| Formula | Space group | System | measured | Method | Atomic volume [Å³/atom] |
|---|---|---|---|---|---|
| TiGeSi2O8 | Immm, orthorhombic | (100) in-plane biaxial strain of -1% | - | MACE-MPA-0 (machine-learned potential) | 8.9 |
| V2OTeI2 | P4mm, tetragonal | at 2 GPa | - | rev-vdW-DF2 | 21.5 |
| Ga2CS | P3m1, trigonal | - | - | LDA | 15.5 |
| cubic TiPbO3 | Pm-3m, cubic | initialized in Pm-3m symmetry | TiPbO3 (P4mm): volume = 12.67 Å³/atom (158 K, diffraction) | PBEsol | 12.1 |
| Hf2NbO6 | P-3m1 | +1.5% uniaxial strain along [1-100] | - | PET-OMAD-S (machine-learned potential) | 10.5 |
| ZrNb5N6 | R32 | at 6 GPa | - | r2SCAN | 10.9 |
| In4GaAlAs6 | P3m1 | - | - | MACE-MPA-0 (machine-learned potential) | 27.6 |
| AlScYN3 | Imm2, orthorhombic | +1.2% [001] uniaxial strain | - | PET-OMAD-S (machine-learned potential) | 11.5 |
| Ru2SrBaO6 | Amm2, orthorhombic | +1% [100] uniaxial strain | - | SevenNet-0 (machine-learned potential) | 13.2 |
| ordered Zr0.5Ti0.5Cu | P4mm, tetragonal | - | - | PBEsol | 15.4 |
| NiCoGeSi | Pmm2, orthorhombic | -1.5% [100] uniaxial strain | - | PBEsol | 11.8 |
| ZnSnO3 | C2/m | - | - | PBE | 12.8 |